Q: What does r2SCAN meta-GGA give for thallium fluoride-I in P4/nmm?
A: The cell volume per atom is 22 A^3/atom.
Experiment gives TlF (P4/nmm) a volume of 21.91 Å³/atom (diffraction).

Task: estimate the a learned potential, which relaxed it where DFT didn't result for Co$_2$Pd$_2$Be$_3$Al intermetallic in P4/mmm.
Answer: V (MLIP-relaxed) 10.57 A^3/atom, formation energy from geometry optimization with a machine learning interatomic potential alone -0.498 eV per atom and E$_{hull}$ (ML potential only, no DFT relaxation) 53 meV/atom